DFT results

Formula & Symmetry & Case & lab value & Theory & Remark & Result \\
\hline
NaK₂Sb & P6₃/mmc & - & - & HSEsol & - & computed lowest direct bandgap 0.97 eV; density ρ 2.53 g/cc \\
SiB₂O₅ & C222₁ & spin polarisation off & - & r2SCAN+rVV10 & - & computed lowest direct bandgap 6.87 eV \\
SnGeS₃ & P2₁/c & - & band gap = 2.23 eV & HSE06 & - & computed lowest direct bandgap 2.31 eV; computed SOC-corrected band gap 2.03 eV \\
B1 AlN & - & - & AlN (F-43m): smallest direct gap = 5.93 eV (film, spectroscopic ellipsometry) & r²SCAN & - & computed lowest direct bandgap 6.53 eV \\
MoSc₂O₅ & P2₁/c & - & - & HSE06 & - & computed lowest direct bandgap 0.53 eV; density ρ 4.91 g/cc \\
TiGa₂MgO₆ & Pna2₁ & - & - & r²SCAN & - & computed lowest direct bandgap 3.73 eV \\
RuFeO₄ & P2₁2₁2 & - & - & HSE06 & - & computed lowest direct bandgap 1.50 eV \\
MgZrN2 & I41/amd & - & - & HSE06 & - & computed lowest direct bandgap 1.60 eV; computed SOC-corrected band gap 1.57 eV \\
Fe2OF4 & Pmma & - & - & r2SCAN+U & - & computed lowest direct bandgap 2.03 eV \\
SnCa₄O₅ & P2₁/m & - & - & r²SCAN & - & computed lowest direct bandgap 1.44 eV \\
WSnTiO₇ & P2₁/c & - & - & r2SCAN+rVV10 & - & computed lowest direct bandgap 2.94 eV \\
ScTm₃S₆ & Ia3̄ & - & - & HSE06 & 4f levels left out & computed lowest direct bandgap 3.10 eV \\